MnSnGeO6 in P42nm / r²SCAN+U / largest atomic moment: 2.64 μB / magnetisation: 0.38 T / lead of parallel spins over the best other order: 1 meV per magnetic atom
TiGeVO6 in P-421m / r²SCAN+U / largest atomic moment: 0.82 μB / magnetisation: 0.00 T / lead of parallel spins over the best other order: -15 meV per magnetic atom
Sc4HO3 in Pm-3m / r²SCAN / largest atomic moment: 0.16 μB / magnetisation: 0.16 T / size of the spin polarisation at Fermi level: 28 % / lead of parallel spins over the best other order: 6 meV per magnetic atom
KUS₃ in Pnma, #62 / r²SCAN / largest atomic moment: 1.22 μB / magnetisation: 0.00 T / lead of parallel spins over the best other order: -23 meV per magnetic atom
C14 MgCo2 in P63/mmc / r²SCAN / largest atomic moment: 1.87 μB / magnetisation: 0.94 T / size of the spin polarisation at Fermi level: 61 % / lead of parallel spins over the best other order: 67 meV per magnetic atom
NbMoO₂F₆ in C2, #5 / r²SCAN+U+rVV10 / largest atomic moment: 0.43 μB / magnetisation: 0.00 T / lead of parallel spins over the best other order: -1 meV per magnetic atom
monoclinic La₂CoMnO₆ / r²SCAN+U / largest atomic moment: 2.76 μB / magnetisation: 0.59 T / lead of parallel spins over the best other order: 25 meV per magnetic atom; vs measured: saturation moment per atom 0.568 μB (powder, 5 K, vibrating-sample magnetometry at 5 T)
Pr₂Cu₂O₅ in Pbam, #55 / r²SCAN+U (remark: 4f moments left out) / largest atomic moment: 0.60 μB / magnetisation: 0.00 T / lead of parallel spins over the best other order: -130 meV per magnetic atom
In₂VTe₄ in P3̄m1, #164 / r²SCAN+rVV10 (remark: the magnetic order is undecided) / largest atomic moment: 2.60 μB / magnetisation: 0.00 T / lead of parallel spins over the best other order: -1 meV per magnetic atom
LiSr₃CeMgCd₄As₇ in R3m, #160 / r²SCAN (remark: the magnetic order is undecided) / largest atomic moment: 0.30 μB / magnetisation: 0.00 T / lead of parallel spins over the best other order: -1.8 meV per magnetic atom
FeIr in Pm-3m / r²SCAN / largest atomic moment: 3.35 μB / magnetisation: 0.00 T / size of the spin polarisation at Fermi level: 0.00 % / lead of parallel spins over the best other order: -138 meV per magnetic atom
MnCo₃ in I4/mmm, #139 / r²SCAN / largest atomic moment: 3.34 μB / magnetisation: 2.29 T / size of the spin polarisation at Fermi level: 64 % / lead of parallel spins over the best other order: 251 meV per magnetic atom; vs measured: Co0.75Mn0.25 (alloy, Fm-3m): ordered moment 0.6 μB (for Co, average moment), saturation moment per atom 0.5 μB (magnetisation)